Calculated properties

ordered Mg0.5Cd0.5F2 [Cmmm], O_F (4-fold site), doped with 25% oxygen and biaxially strained by +1.5% in the (010) plane (tetragonal {110}) by mBJ -> M_tot per cell 1 μB, largest on-site spin moment 0.788 μB
Ga4HgS8Zn [P1], V_S (q = 0) (site 1 of 4), simulation box of 28 atoms by HSE06@PBE -> computed maximum gap around the Fermi energy 2.707 eV, computed highest occupied to lowest unoccupied eigenvalue gap 2.707 eV
Al2Cu [P-3m1], Sn substituting for Al, 1 in 18 by GGA-PBE -> density of states N(E) averaged over approximately EF ± 0.4 eV 0.271 states/eV per atom
tungsten ditelluride, two-dimensional structure by r2SCAN meta-GGA -> computed band-gap energy 1.11 eV
PdS3Se3Ta2 [Cm], two-dimensional structure, 2L by PBE+D3(BJ) -> cleavage energy Ecl 0.55 J m-2
Sb4Te3Se3 [Cm] by DFT-LDA -> lattice parameter a 19.42 Å, cell parameter along the b axis 4.129 Å, lattice constant c 7.120 Å, mass density 6.502 g/cm³, average nearest-neighbor distance 2.865 Å, lattice parameter β (conventional cell) 98.05 degrees
GeSSe [P3m1] by r2SCAN+D3(BJ) -> volume per atom 21.3 Å^3/atom
(110) AlB4Ir4Zn surface [C2/m], 11.3 Å thick by r2SCAN meta-GGA -> work function 4.85 eV
(100) silicon carbide surface [Ama2], 7.2 Å thick by optB86b-vdW -> work function 4.75 eV; vs observed: SiC (hexagonal (listed as wurtzite), P63mc): work function = 4.4 eV
SSeW [P3m1], two-dimensional structure, 2L by HSE06@PBE -> computed band-gap energy 1.51 eV; vs observed: SSeW (P3m1): optical gap = 1.89 eV (film, 1 layer, 4 K, reflectance contrast and photoluminescence)
(0001) LiZn3 surface [P6_3/mmc], 6.4 Å thick by r2SCAN meta-GGA -> work function 4.27 eV
(001) GeO6Ti2 surface [C2], 5.9 Å thick by PET-MAD-S 1.6 (machine-learned potential) -> surface energy σ 1.77 J m-2
aluminum by GGA-PBEsol -> density of states N(E) averaged over approximately EF ± 0.2 eV 0.383 states/eV per atom, ⟨vF⟩ 14.91 10⁵ m/s
(010) CoNiPt surface [Imm2], 3.6 Å thick by GGA-PBE -> average nearest-neighbor distance 2.457 Å, film thickness measured between the outermost atomic centers 1.791 Å, shortest interatomic contact 2.419 Å
(010) CoFe surface [Cmmm], 4.0 Å thick by GGA-PBEsol -> average nearest-neighbor distance 2.353 Å, film thickness measured between the outermost atomic centers 2.023 Å, shortest interatomic contact 2.294 Å
BiLiNaO6V [R3] by AM05 -> ΔE_mix vs. R3 Li2VBiO6 and R3 Na2VBiO6 -0.112 meV/atom